[PBEsol] Ga5InAs3Sb3 [Cm]: lattice constant a = 15.67 angstrom, lattice parameter b = 4.206 angstrom, cell parameter along the c axis = 10.01 angstrom, density = 5.509 g/cm³, mean NN distance = 2.522 angstrom, conventional unit cell angle β = 105.8 °
[LDA] 10H-zinc sulphide, input structure in space group P63mc: calculated smallest direct gap = 1.903 eV [measured: ZnS (sphalerite, F-43m): band gap = 3.8 eV (p-type)]
[PBEsol] Ti2ScKO6 [Amm2]: average volume per atom = 11.7 Å3/atom
[PBE] Al2GaIn3N6 [P3m1], uniaxial strain ∥ [11-20]: -0.8%: elastic strain energy = 0.547 meV/atom, uniaxial stress (tension positive) = -1.563 GPa
[PBE] Pb2ZrSnO6 [I4mm]: electron effective mass m* = 0.33 m₀
[HSE06@PBE] Sn2AlLiO6 [R3], -1.2% (0001) biaxial strain: calculated energy band gap = 4.36 eV
[AM05] 2H-gallium antimonide, +2% (10-10) biaxial strain, out-of-plane dimension fixed: calculated energy band gap = 0.00 eV [measured: GaSb (P63mc): band gap = 0.84 eV (nanostructure, monochromated valence EELS onset)]
[AM05] lithium hydride (LiH) [Fm-3m], +2% (001) biaxial strain: average volume per atom = 8.4 Å3/atom [measured: unstrained LiH (Fm-3m): volume = 8.16 Å³/atom (diffraction)]
[SevenNet-l3i5 (machine-learned potential)] AlGa2P3 [I-4m2], +3% biaxial strain in the (001) plane: average volume per atom = 21.4 Å3/atom
[GW (G0W0 from PBE)] ordered Ti0.5Zr0.5O2 [Cmmm], 5 GPa: calculated energy band gap = 3.67 eV [measured: Ti0.5Zr0.5O2 (alloy, Pbcn) at ambient pressure: band gap = 3.65 eV (diffuse reflectance at room temperature)]
[HSE06] HfTiSe2Te2, sheet: calculated energy band gap = 0.00 eV
[vdW-DF] PtSn3S8 [R-3m], +0.8% (0001) biaxial strain: elastic strain energy = 0.770 meV/atom, average in-plane stress (tensile positive) = 0.609 GPa
[PBE] ZnMg5Se6 [R3]: softest optical mode frequency at q = 0 (negative if unstable) = 55.96 1/cm
[r2SCAN] Zn2Sc [P6/mmm], 3 GPa: average volume per atom = 16.5 Å3/atom
[SevenNet-0 (machine-learned potential)] Hf2Zr3Ti2N7 [C2/m], -3% uniaxial strain along [001]: elastic strain energy = 10.66 meV/atom, uniaxial stress (tension positive) = -10.23 GPa
[PBE+D3] InGa3Al2N6 [Cm], +1.5% biaxial strain in the (001) plane: direction-averaged hole mass m_h (harmonic mean) = 0.558 m₀